- La3Ni4P4 in Immm, #71: r²SCAN theoretical density 6.77 g/cm³, formation energy ΔEcp relative to the most competing phases 35 meV atom⁻¹, E_coh 5.16 eV/atom, D(EF) 0.44 per eV per atom
- Hf7Zr8GeO32 in P-42m, #111, no spin: HSE06 theoretical density 8.05 g/cm³
- Cs2CuVTe3S in Pbcm: r²SCAN theoretical density 4.50 g/cm³, E_coh 3.34 eV/atom
- NaPb2ReO6 in Pa-3, #205: r²SCAN theoretical density 8.18 g/cm³, formation energy ΔEcp relative to the most competing phases 69 meV atom⁻¹, E_coh 4.75 eV/atom
- ScSbO4 in I41md, #109: r²SCAN theoretical density 5.39 g/cm³, formation energy ΔEcp relative to the most competing phases 23 meV atom⁻¹, E_coh 5.52 eV/atom
- NH4Cl in P-43m, #215: rev-vdW-DF2 theoretical density 1.59 g/cm³, formation energy ΔEcp relative to the most competing phases -80 meV atom⁻¹; vs observed: NH4Cl (cubic, Pm-3m): density = 1.53 g/cm³ (290 K)
- Ti2O3F2 in I41/amd, #141: r²SCAN theoretical density 3.41 g/cm³, formation energy ΔEcp relative to the most competing phases 40 meV atom⁻¹, E_coh 6.22 eV/atom
- antiperovskite Lu3InN in Pm-3m: r²SCAN theoretical density 10.75 g/cm³, formation energy ΔEcp relative to the most competing phases -67 meV atom⁻¹, E_coh 5.18 eV/atom, D(EF) 0.37 per eV per atom
- Sr2SiO4 in Pnma, #62: r²SCAN theoretical density 3.96 g/cm³, formation energy ΔEcp relative to the most competing phases 52 meV atom⁻¹, E_coh 6.03 eV/atom; vs observed: density = 4.506 g/cm³ (orthorhombic)
- Ag2NiV2O7 in C2/c, #15: r2SCAN+U theoretical density 5.22 g/cm³, formation energy ΔEcp relative to the most competing phases 46 meV atom⁻¹
- SrO in P63/mmc: r2SCAN+rVV10 theoretical density 5.06 g/cm³, formation energy ΔEcp relative to the most competing phases 40 meV atom⁻¹, E_coh 5.40 eV/atom; vs observed: SrO (Fm-3m): density = 5.009 g/cm³ (298 K), cohesive energy = 5.18 eV per atom (with the zero-point motion left in, extrapolated to 0 K, from enthalpies of formation and atomisation)
- MgTi4GeN4 in P63/mmc, #194: r²SCAN theoretical density 5.27 g/cm³, formation energy ΔEcp relative to the most competing phases 55 meV atom⁻¹, E_coh 5.90 eV/atom, D(EF) 0.33 per eV per atom
- CoNiB in Fmmm: r²SCAN theoretical density 8.28 g/cm³, formation energy ΔEcp relative to the most competing phases 20 meV atom⁻¹, E_coh 5.41 eV/atom, D(EF) 0.54 per eV per atom
- Pd2ThS4 in I41/a, #88: r²SCAN theoretical density 6.72 g/cm³, formation energy ΔEcp relative to the most competing phases 25 meV atom⁻¹, E_coh 4.94 eV/atom
- AlOF in P-6m2, #187: r²SCAN theoretical density 3.33 g/cm³, formation energy ΔEcp relative to the most competing phases 119 meV atom⁻¹, E_coh 5.88 eV/atom
- BiHgSbS4 in C2/m, #12: r2SCAN+D4 theoretical density 6.15 g/cm³, formation energy ΔEcp relative to the most competing phases 4 meV atom⁻¹
- In6Ga4Te25 in P4/m, #83: r2SCAN+rVV10 theoretical density 5.94 g/cm³, formation energy ΔEcp relative to the most competing phases 1 meV atom⁻¹, E_coh 2.89 eV/atom
- Sc6WO12 in R-3: r²SCAN theoretical density 3.84 g/cm³, E_coh 6.72 eV/atom
- Y3Al3O8(CO3) in P63/mcm, #193, no spin: r²SCAN theoretical density 4.62 g/cm³, E_coh 6.53 eV/atom
- RuOsSi4 in Cmce: r²SCAN theoretical density 7.97 g/cm³, formation energy ΔEcp relative to the most competing phases -1 meV atom⁻¹, E_coh 6.02 eV/atom
- PrWN3 in Pna21, #33: r2SCANh theoretical density 9.56 g/cm³, formation energy ΔEcp relative to the most competing phases -47 meV atom⁻¹
- CaMnGe in Pnma, #62: r²SCAN theoretical density 4.42 g/cm³, formation energy ΔEcp relative to the most competing phases 40 meV atom⁻¹, E_coh 3.64 eV/atom
- BPH4 in Amm2: r2SCAN+rVV10 theoretical density 1.27 g/cm³, formation energy ΔEcp relative to the most competing phases 7 meV atom⁻¹, E_coh 3.36 eV/atom
- YZr2Co2NiSb3 in P3m1, #156: r²SCAN theoretical density 7.73 g/cm³, formation energy ΔEcp relative to the most competing phases 18 meV atom⁻¹, E_coh 4.96 eV/atom